First-principles data

crystal & space group & case & functional & remark & result & experiment \\
\hline
ordered Ga$_{1.5}$Al$_{0.5}$BN$_3$ & P$\bar{6}$m2 & - & MACE-MPA-0 (machine-learned potential) & doubtful: it includes the strain energy of another functional's geometry & formation energy 0.0 eV/atom & - \\
Ga$_2$AlP$_3$ & I$\bar{4}$m2 & ε$_{biax}$ = +1.5% in the (001) plane & PBEsol & - & strain normal to the (001) plane -1.430 % & - \\
willemite-II Si$_3$N$_4$ & - & - & PET-OMAD-S+D3(BJ) (machine-learned potential) & - & volume 9 Å³/atom & Si3N4 (P63/m): volume = 10.39 Å³/atom (200 K, diffraction) \\
CdTe$_5$ & Pmna & - & PBE+D3(BJ) & - & density of states within about 0.4 eV of the Fermi level 0.456 states/eV per atom & - \\
Ru$_3$Ni & P$\bar{6}$m2 & ε$_{biax}$ = +2% in the (0001) plane & PET-OMat-S (machine-learned potential) & - & energy relative to the unstrained cell 16.03 meV/atom; mean in-plane stress, positive in tension 9.362 GPa & - \\
Au$_2$S$_3$ & Fdd2 & - & HSE06@PBE & doubtful: the step to a band edge, which was taken from another method's bands, may not hold here & computed band gap 0.8 eV & - \\
GeFeH$_2$ & Cmmm & - & PBE & - & density 6.312 g/cm³; mean distance to the nearest neighbour 1.904 Å; lattice constant a 6.195 Å; lattice constant b 7.290 Å; lattice constant c 3.041 Å; mean distance from the Ge site to its 7 nearest neighbours 2.170 Å & - \\
Li2TaNbO6 & R-3 & -1% biaxial strain in the (0001) plane & HSE06@PBE & - & computed band gap 4.8 eV & - \\
ordered InSe$_{0.5}$S$_{0.5}$ & P$\bar{6}$m2 & ε$_{biax}$ = +1.5% in the (0001) plane & PBEsol+D3(BJ) & doubtful: it includes the strain energy of another functional's geometry & energy relative to the unstrained cell 11.39 meV/atom & - \\
La$_2$BiNiO$_6$ & P4/mmm & - & LDA+U & - & density of states within about 0.2 eV of the Fermi level 0.096 states/eV per atom; spin polarisation near the Fermi level -4.19 % & - \\
antiperovskite Sc$_3$InN & Pm$\bar{3}$m & ε$_{biax}$ = -1% in the (001) plane & PBEsol & - & volume 17 Å³/atom & unstrained Sc3InN (Pm-3m): volume = 17.60 Å³/atom (diffraction) \\
Pt2GeSi & P4mm & - & MS2 & - & volume 15 Å³/atom & - \\